Calculated properties

formula; symmetry; case; theory; remark; result; measured
Mn3Ni3SbP2; P-6; +2.4% (0001) biaxial strain, out-of-plane dimension fixed; DFT (PBE); -; "nearest-neighbor distance averaged over all atoms 2.392 Å; minimum first-shell coordination distance d_min of Sb 2.487 Å; longest Sb–neighbour distance in the first coordination sphere 2.799 Å"; -
Sn2Ge3Si3; P3m1; -; PET-OMAD-S (machine-learned potential); -; B_0 62 GPa; -
K3CrF6; Fm-3m; -; PET-OMat-S (machine-learned potential); -; mean atomic volume 17.6 Å3/atom; -
PbBi2Te4; -; 2D sheet; DFT (PBEsol); -; valence band maximum below the vacuum level 5.38 eV; -
Ti; Fm-3m; -; DFT (PBEsol); -; mean atomic volume 16.7 Å3/atom; Ti (P63/mmc): volume = 17.66 Å³/atom (diffraction)
Zr2Al3C4; P6_3/mmc; uniaxially strained by -1% along [11-20]; MACE-MPA-0 (machine-learned potential); -; mean atomic volume 12.0 Å3/atom; -
Eu2HgCd; Fm-3m; on the lattice of Eu2HgIn; DFT-LDA; doubtful; "near-Fermi-level density of states (DOS, window half-width ≈ 0.2 eV) 0.673 states/eV per atom; spin polarization near the Fermi level 2.38 %"; -
MgY4ScFe2; R-3m; on the lattice of MgY4ScOs2; optB88-vdW; -; "near-Fermi-level density of states (DOS, window half-width ≈ 0.2 eV) 1.473 states/eV per atom; spin polarization near the Fermi level -44.73 %; largest local spin magnetic moment μ_spin 1.877 μB"; -
Sc3InN4; C2/m; uniaxially strained by -1.5% along [001]; PET-OMat-S (machine-learned potential); -; mean atomic volume 11.8 Å3/atom; -
WSSe; R3m; -; DFT-LDA; doubtful: it includes the strain energy of another functional's geometry; E_form -0.80 eV atom⁻¹; -
Cd2SeTe; P3m1; biaxially strained by +3% in the (0001) plane; bond-order (force field); -; mean atomic volume 31.8 Å3/atom; -
Li2TaNbO6; C2/m; -; DFT (PBE); doubtful: it includes the strain energy of another functional's geometry; E_form -2.61 eV atom⁻¹; -